{"compound": "tetragonal silicon (Si)", "space_group": "I4/mmm", "experimental value": "Si (Fd-3m): volume = 20.02 Å³/atom (diffraction)", "method": "PET-MAD-S 1.6 (machine-learned potential)", "volume [Å³/atom]": 14}
{"compound": "Be2Hf", "space_group": "P6/mmm", "system": "+2.25% uniaxial strain along [11-20]", "method": "PBEsol", "volume [Å³/atom]": 13}
{"compound": "trigonal Ti3S2Te4", "space_group": "P3m1", "method": "rev-vdW-DF2", "volume [Å³/atom]": 24}
{"compound": "orthorhombic ScIn2Ga2N5", "space_group": "Imm2", "method": "PET-OMAD-S (machine-learned potential)", "volume [Å³/atom]": 14}
{"compound": "trigonal Hf2TaNbS8", "space_group": "P3m1", "method": "vdW-DF2", "volume [Å³/atom]": 23}
{"compound": "hexagonal YHCl2", "space_group": "P6_3/mmc", "system": "+1% uniaxial deformation along [1-100]", "method": "r²SCAN+D3(BJ)", "volume [Å³/atom]": 20}
{"compound": "Zr4SnC2Se", "space_group": "P-6m2", "system": "-0.75% biaxial strain in the (0001) plane", "method": "SevenNet-l3i5 (machine-learned potential)", "volume [Å³/atom]": 17}
{"compound": "cubic PuTl3", "space_group": "Pm-3m", "method": "r²SCAN", "volume [Å³/atom]": 27}